Crystal & Space group & System & Theory & Remark & Highest phonon wavenumber at q = 0 (without LO–TO splitting) [1/cm] & experiment \\
\hline
tetragonal CaF$_2$ (calcium difluoride) & P4/mmm & - & DFT (PBEsol) & without LO-TO splitting & 342 & CaF2 (fluorite, Fm-3m): highest zone-centre phonon 323 cm⁻¹ (single crystal, 300 K, Raman spectroscopy) \\
rhombohedral Al$_2$NP & R3m & +2% biaxial strain in the (0001) plane, other dimensions held & PBE+D3(BJ) & without LO-TO splitting & 633 & - \\
monoclinic Ge4 S1 Se1 Te2 & No. 10 & - & PET-OMat-S (machine-learned potential) & without LO-TO splitting & 172 & - \\
monoclinic Sc$_4$YAlN$_6$ & C2/m & - & SevenNet-l3i5 (machine-learned potential) & without LO-TO splitting & 677 & - \\
Ba2ZrS4 & I4/mmm & -1% biaxial strain in the (001) plane & DFT (PBEsol) & without LO-TO splitting & 389 & - \\
cubic NaPb$_2$Se$_6$I & Fm-3m & - & SevenNet-0 (machine-learned potential) & without LO-TO splitting & 249 & - \\
wurtzite zinc(II) sulfide & - & - & Stillinger-Weber (force field) & without LO-TO splitting & 473 & ZnS (F-43m): highest zone-centre phonon 278 cm⁻¹ (at 16 K, by Raman scattering) \\
tetragonal CeZnCuO$_4$ & I4mm & - & SevenNet-0 (machine-learned potential) & without LO-TO splitting & 488 & - \\
trigonal ordered Si$_{0.5}$Ge$_{0.5}$ & P3m1 & - & DFT (PBEsol) & without LO-TO splitting & 464 & Si0.5Ge0.5 (diamond-type random alloy, Fd-3m): highest zone-centre phonon 490 cm⁻¹ (film, 300 K, Raman scattering) \\
wurtzite cuprous chloride & P6$_3$mc & -1.6% uniaxial strain along [1-100] & DFT (PBE) & without LO-TO splitting & 248 & unstrained CuCl (F-43m): highest zone-centre phonon 173 cm⁻¹ (single crystal, 80 K, Raman) \\
trigonal CaGe$_2$ (calcium digermanide) & P-3m1 & - & PET-OMAD-S (machine-learned potential) & without LO-TO splitting & 231 & - \\
InTe (indium(II) telluride) & - & nanosheet & WC & without LO-TO splitting & 212 & - \\
GaAs (gallium(III) arsenide) & - & - & GFN1-xTB (tight binding) & without LO-TO splitting & 213 & highest zone-centre phonon 269.1 cm⁻¹ (polycrystal, 295 K, micro-Raman) \\
orthorhombic SnGeSeTe & Pmm2 & +1.5% biaxial strain in the (001) plane, other dimensions held & DFT (PBEsol) & without LO-TO splitting & 156 & - \\
rhombohedral WSTe & R3m & - & DFT (LDA) & without LO-TO splitting & 398 & - \\
trigonal PbZnSSe & P3m1 & -3% uniaxial strain along [0001] & DFT (LDA) & without LO-TO splitting & 262 & - \\
fluorite-type lutetium dihydride & Fm-3m & -2% biaxial strain in the (001) plane & PET-OMat-S (machine-learned potential) & without LO-TO splitting & 1212 & unstrained LuH2 (Fm-3m): highest zone-centre phonon 1200 cm⁻¹ (powder, Raman spectroscopy) \\
orthorhombic ordered W$_{0.5}$Mo$_{0.5}$ & Cmmm & -3% biaxial strain in the (001) plane & PET-OMat-S (machine-learned potential) & without LO-TO splitting & 244 & - \\
trigonal PbGe$_7$ & P3m1 & - & GFN1-xTB (tight binding) & without LO-TO splitting & 224 & - \\
monoclinic AlB$_4$P$_5$ & Cm & - & PET-OMat-S (machine-learned potential) & without LO-TO splitting & 741 & - \\
cubic ordered Mg$_{0.75}$Zn$_{0.25}$Se & P-43m & - & DFT (PBE) & without LO-TO splitting & 298 & - \\
tetragonal Ca$_2$ZrTiO$_6$ & I4/m & - & SevenNet-l3i5 (machine-learned potential) & without LO-TO splitting & 806 & - \\
Ge3Si5 & P3m1 & - & PET-MAD-S 1.6 (machine-learned potential) & without LO-TO splitting & 485 & - \\
cubic Pt$_2$ZnSn & F-43m & - & rev-vdW-DF2 & without LO-TO splitting & 148 & - \\
trigonal Cd$_3$Be$_3$SSe$_5$ & P3m1 & - & MACE-MPA-0+D3(BJ) (machine-learned potential) & without LO-TO splitting & 568 & - \\
CuPt-ordered InP$_{0.5}$As$_{0.5}$ & - & +2% biaxial strain in the (0001) plane & MACE-MPA-0 (machine-learned potential) & without LO-TO splitting & 285 & - \\
Ga3PAs2 & Imm2 & on the lattice of In3PAs2 & DFT (PBEsol) & without LO-TO splitting & 257 & - \\
α-germanium(IV) nitride & - & +1% biaxial strain in the (0001) plane, other dimensions held & DFT (LDA) & without LO-TO splitting & 877 & unstrained Ge3N4 (Fd-3m): highest zone-centre phonon 856 cm⁻¹ (powder, Raman spectroscopy) \\
hexagonal ordered AlSe$_{0.5}$S$_{0.5}$ & P-6m2 & +1.6% biaxial strain in the (0001) plane & PBE+D3(BJ) & without LO-TO splitting & 474 & - \\
orthorhombic Hf$_2$ZrVN$_4$ & Pmm2 & - & MACE-MPA-0 (machine-learned potential) & without LO-TO splitting & 533 & - \\
rhombohedral ordered GaAs$_{0.5}$Sb$_{0.5}$ & R3m & on the lattice of In2AsSb & DFT (PBE) & without LO-TO splitting & 178 & - \\
hexagonal NaAuTe & P6$_3$/mmc & - & DFT (PBEsol) & without LO-TO splitting & 152 & - \\